Computed values

VSnS4 (P2/m), on the lattice of VSnSe4; PBE+D3(BJ); N(E) within ~0.4 eV of E<sub>F</sub>: 0.603 states/eV per atom; maximum site-projected spin moment: 0.833 μ_B
beta-quartz GeO<sub>2</sub>; DFT (PBEsol); volume: 16 Å³ per atom; vs measured: GeO2 (P42/mnm): volume = 9.21 Å³/atom (diffraction)
hafnium vanadium nitride (Hf<sub>3</sub>V<sub>2</sub>N<sub>5</sub>) (R-3m); DFT (PBE); heat of formation: -1.4 eV atom⁻¹
La2ScIn9 (P-3m1); DFT (PBE) (remark: doubtful: it includes the strain energy of another functional's geometry); heat of formation: -0.4 eV atom⁻¹
zinc telluride (ZnTe) (F-43m); DFT (PBE); volume: 30 Å³ per atom; vs measured: volume = 28.22 Å³/atom (diffraction)
CoBrCl, sheet, +1.5% biaxial strain in its plane; PW91; magnetization M: 1.0 μB/atom
wurtz-stannite Li<sub>2</sub>CdSnS<sub>4</sub>, +2.4% isotropic strain within the (001) plane; PBE0@PBE; calculated band gap: 3.5 eV; vs measured: unstrained Li2CdSnS4 (orthorhombic, Pmn21): band gap = 3.26 eV
ordered Ge<sub>0.5</sub>Si<sub>0.5</sub>O<sub>2</sub> (P6<sub>3</sub>mc); SevenNet-0+D3(BJ) (machine-learned potential); heat of formation: -2.2 eV atom⁻¹
copper fluoride (CuF<sub>2</sub>), isolated sheet; HSEsol; maximum site-projected spin moment: 0.804 μ_B
HfZrGe<sub>2</sub>O<sub>8</sub> (Pmmm), +1% isotropic strain within the (001) plane; DFT (PBE); directionally averaged hole effective mass (harmonic mean): 2.075 m_0; elastic strain energy: 3.628 meV atom⁻¹; average in-plane stress (tensile positive): 4.938 GPa
diamond (C), pressure: 1.5 GPa; DFT-LDA; volume: 5 Å³ per atom; vs measured: C (Fd-3m) at ambient pressure: volume = 5.67 Å³/atom (303 K, diffraction)
hafnium tungsten silicide (HfW<sub>2</sub>Si<sub>6</sub>) (C2/m); PET-OMat-S (machine-learned potential); lowest optical-branch frequency at the BZ center (negative for an imaginary mode): 113.4 cm⁻¹
HoNi9Ge4 (I4/mcm, #140); DFT (PBE); lattice constant a: 7.905 angstrom; lattice parameter c: 11.73 angstrom
tantalum oxide (Ta<sub>2</sub>O<sub>5</sub>) (Pmmn), +2.25% isotropic strain within the (010) plane; DFT (PBE); calculated minimum direct band gap: 3.099 eV; vs measured: unstrained Ta2O5 (Amm2): band gap = 4.0 eV (powder, diffuse reflectance)
intermetallic Y<sub>3</sub>ScCu<sub>4</sub> (Im-3m), (001) plane strained biaxially by +3%, remaining dimensions unchanged; DFT-LDA; calculated band gap: 0.0 eV
Ag6InSn (P4/mmm); DFT (PBE); lattice constant a: 4.287 angstrom; lattice parameter c: 8.347 angstrom; density ρ: 9.533 g/cm^3; ⟨d<sub>NN</sub>⟩: 2.987 angstrom
Sc4GaN5 (C2/m); r²SCAN+rVV10; volume: 11 Å³ per atom
half-Heusler ZrNiSn, -2% isotropic strain within the (001) plane; PET-MAD-S 1.6 (machine-learned potential); volume: 19 Å³ per atom; vs measured: unstrained ZrNiSn (F-43m): volume = 18.91 Å³/atom (diffraction)
α-Si<sub>3</sub>N<sub>4</sub>, -1.2% isotropic strain within the (0001) plane; DFT (PBEsol); lattice strain perpendicular to the (0001) planes: 0.724 %
NbO4Ti (R-3m), keeping the HfNbO4 lattice; DFT (PBE); N(E) within ~0.2 eV of E<sub>F</sub>: 0.737 states/eV per atom; spin polarization around the Fermi energy: 98.66 %; maximum site-projected spin moment: 0.518 μ_B
MgPbS2 (Pmmn); GW (G₀W₀@PBE); calculated band gap: 1.7 eV
HfNBr, sheet; DFT (PBEsol); electron affinity (EA): 4.1 eV
Cs2ScAgCl6 (P4/mmm), P4/mmm order with 33% unlike pairs; vdW-DF-C09; volume: 27 Å³ per atom
CoNiGeSi (Pmn2<sub>1</sub>); DFT (PBE); volume: 13 Å³ per atom